With HSE06 hybrid DFT, we obtain for Mn2H2I7 in P1 a calculated smallest valence-to-conduction band separation at the same k-point of 0.38 eV.
Calculations on KLuFeO3 in Cmcm with HSE06 hybrid DFT yield a calculated smallest valence-to-conduction band separation at the same k-point of 2.59 eV.
With HSE06 hybrid DFT, we obtain for BaHfCl6 in C2/c a calculated smallest valence-to-conduction band separation at the same k-point of 5.26 eV, a calculated E_g^SOC of 5.20 eV and a calculated spin-orbit-corrected direct band-gap energy of 5.24 eV.
Calculations on Cs2KV2F7 in I4/mmm with r2SCAN+U yield a calculated smallest valence-to-conduction band separation at the same k-point of 2.84 eV.
Calculations on Bi(N3)3 in P-1 with r2SCAN+rVV10 yield a calculated smallest valence-to-conduction band separation at the same k-point of 2.51 eV and a calculated E_g^SOC of 1.96 eV.
With HSE06 hybrid DFT, we obtain for Ba3Nb2O2(PO4)4 in P-1 a calculated smallest valence-to-conduction band separation at the same k-point of 4.91 eV and a calculated E_g^SOC of 4.90 eV.
With HSE06 hybrid DFT, we obtain for SnTc(PO4)2 in C2/m a calculated smallest valence-to-conduction band separation at the same k-point of 3.19 eV.
With HSE06 hybrid DFT, we obtain for La2Ti4O11 in C2/c a calculated smallest valence-to-conduction band separation at the same k-point of 4.91 eV and a calculated E_g^SOC of 4.87 eV.
Calculations on AcScO2Se in P4mm with r2SCAN meta-GGA yield a calculated smallest valence-to-conduction band separation at the same k-point of 3.64 eV and a calculated E_g^SOC of 2.77 eV.
Calculations on C15H13N3 in P21 with HSE06 hybrid DFT yield a calculated smallest valence-to-conduction band separation at the same k-point of 4.62 eV and a calculated E_g^SOC of 4.52 eV.
With HSE06 hybrid DFT, we obtain for CsLuP2S6 in P-1 a calculated smallest valence-to-conduction band separation at the same k-point of 3.62 eV and a calculated E_g^SOC of 3.47 eV.
With HSE06 hybrid DFT, we obtain for Sr2Mg(BO3)2 in C2/m a calculated smallest valence-to-conduction band separation at the same k-point of 6.52 eV and a calculated E_g^SOC of 6.52 eV. In the lab, it shows an optical gap of 7.21 eV (single crystal, UV cut-off edge in transmission).
Calculations on SrHoIO6 in P-31c with HSE06 hybrid DFT (remark: 4f levels left out) yield a calculated smallest valence-to-conduction band separation at the same k-point of 4.65 eV, a calculated E_g^SOC of 4.54 eV and a calculated spin-orbit-corrected direct band-gap energy of 4.63 eV.
With HSE06 hybrid DFT, we obtain for C3H19NNa2O12P2 in P-1 a calculated smallest valence-to-conduction band separation at the same k-point of 6.28 eV and a calculated E_g^SOC of 6.24 eV.
With HSE06 hybrid DFT, we obtain for CsTlZrF6 in P312 a calculated smallest valence-to-conduction band separation at the same k-point of 6.42 eV, a calculated E_g^SOC of 6.05 eV and a calculated spin-orbit-corrected direct band-gap energy of 6.19 eV.
Calculations on RbFe(SO4)2 in C2/m with HSE06 hybrid DFT yield a calculated smallest valence-to-conduction band separation at the same k-point of 3.69 eV.
Calculations on Ba2EuPoO6 in C2/m with HSE06 hybrid DFT yield a calculated smallest valence-to-conduction band separation at the same k-point of 0.53 eV.
Calculations on CuHgPaTe3 in P21/m with HSE06 hybrid DFT yield a calculated smallest valence-to-conduction band separation at the same k-point of 0.93 eV, a calculated E_g^SOC of 0.69 eV and a calculated spin-orbit-corrected direct band-gap energy of 0.74 eV.
Calculations on BaSrAuN in Cmcm with HSE06 hybrid DFT yield a calculated smallest valence-to-conduction band separation at the same k-point of 0.08 eV, a calculated E_g^SOC of 0.15 eV and a calculated spin-orbit-corrected direct band-gap energy of 0.17 eV.
Calculations on SrCa2Br6 in C2/m with HSE06 hybrid DFT yield a calculated smallest valence-to-conduction band separation at the same k-point of 5.66 eV and a calculated E_g^SOC of 5.58 eV.
With HSE06 hybrid DFT, we obtain for C14H13N3O2S in P-1 a calculated smallest valence-to-conduction band separation at the same k-point of 3.35 eV and a calculated E_g^SOC of 3.35 eV.
Calculations on NaMn2MoF8 in Cmmm with HSE06 hybrid DFT yield a calculated smallest valence-to-conduction band separation at the same k-point of 4.67 eV.
Calculations on Rb3PtH5 in P4/mbm with GW (G0W0@r2SCAN) yield a calculated smallest valence-to-conduction band separation at the same k-point of 5.70 eV, a QP renormalization factor Z_VBM of 0.78, a spectral weight of the quasiparticle peak at the CBM of 0.84, a calculated E_g^SOC of 5.12 eV and a calculated spin-orbit-corrected direct band-gap energy of 5.49 eV.
Calculations on BiNbO4 in I41/a with HSE06 hybrid DFT yield a calculated smallest valence-to-conduction band separation at the same k-point of 4.25 eV, a calculated E_g^SOC of 3.69 eV and a calculated spin-orbit-corrected direct band-gap energy of 3.90 eV. In the lab, BiNbO4 (phase not stated) shows a band gap of 2.6 eV. In the lab, BiNbO4 (P-1) shows an optical gap of 3.36 eV (at an unstated temperature, by diffuse reflectance, on a polycrystal).